formula & symmetry & system & functional & remark & result & experiment \\
\hline
La-Au-Ag-Al compound La2AuAgAl6 & P4mm & under uniaxial strain of +2% in the [010] direction & PBEsol & - & calculated energy band gap 0.00 eV & - \\
lead bismuth hafnium oxide PbBi2HfO6 & Pmm2 & - & PBEsol & - & mh* (harmonic average over directions) 1.101 m0 & - \\
lead titanium oxide Pb9TiO11 & P4 & -1.5% equibiaxial strain in (001) & PBE+D3(BJ) & - & lattice parameter a 8.943 Å; unit-cell edge length c 4.888 Å; theoretical density 8.872 g/cm^3; avg. NN distance rNN 2.199 Å; min. Pb–1NN distance 2.309 Å; distance from lead to the furthest atom in its first coordination sphere 2.412 Å & - \\
Ti2CrCN2 & P3m1 & - & PBE & - & theoretical density 5.489 g/cm^3; avg. NN distance rNN 2.076 Å; lattice parameter a 3.015 Å; unit-cell edge length c 7.214 Å; mean distance between the chromium site and the 6 closest atoms 2.101 Å & - \\
HfSiC2 & R3m & +2.25% equibiaxial strain in (0001), other strain components zero & PBE & - & strain energy per atom 14.75 meV/atom; average of the two in-plane principal stresses (tension taken as positive) 7.569 GPa & - \\
copper indium gallium oxide Cu2InGaO4 & P-3m1 & +2.4% equibiaxial strain in (0001), other strain components zero & RPBE & - & calculated minimum vertical band gap 0.914 eV & - \\
Li3Ag3PAs & P3m1 & under uniaxial strain of +1% in the [0001] direction & PBEsol & - & average lateral strain -0.132 % & - \\
rock-salt AgCl & Fm-3m & -3% biaxial strain in the (110) plane & PBE0@PBE & - & calculated energy band gap 2.93 eV & unstrained AgCl (Fm-3m): band gap 3.25 eV \\
tantalum tungsten molybdenum sulfide Ta2WMoS8 & Cm & +2.4% equibiaxial strain in (001) & r²SCAN+D3(BJ) & - & mean atomic volume 19.3 Å^3/atom & - \\
Mg-Li compound MgLi3 & P6_3/mmc & - & PBE & doubtful & DOS at EF 0.395 states/eV per atom & - \\
lanthanum chromium oxide La2CrO4 & I4/mmm & - & PBEsol & - & net magnetic moment μ 0.39 Bohr magnetons per atom & - \\
Sr2N & R-3m & +2.4% uniaxial strain along [0001] & WC & without LO-TO splitting & highest optical phonon frequency at Γ 372 cm-1 & - \\